DFT results

TlSbSe<sub>2</sub> (P-1) by r²SCAN → calculated band gap 1.09 eV [experiment: TlSbSe2 (monoclinic, P21): band gap = 0.82 eV (single crystal)]
La<sub>2</sub>CoCrO<sub>6</sub> (P2<sub>1</sub>/c) by GGA-PBE → calculated band gap 0.40 eV
K5CuSb2 (R-3m) by HSEsol → calculated band gap 1.44 eV
KCu3S2 (P-3m1) by HSE → calculated band gap 2.23 eV [experiment: KCu3S2 (C2/m): band gap = 1.46 eV (powder, UV-vis absorption)]
gamma-Ga (Cmcm) by GGA-PBE → calculated band gap 0.00 eV [experiment: Ga (Cmce): band gap = 0 eV (a metal, no gap)]
KPtBi (P213) by r²SCAN → calculated band gap 0.00 eV
Zn<sub>2</sub>Hf<sub>3</sub>Ta<sub>2</sub>O<sub>13</sub> (P1), spin-restricted by HSE → calculated band gap 4.89 eV
V<sub>4</sub>AsCl<sub>5</sub> (C2/m) by HSE → calculated band gap 2.73 eV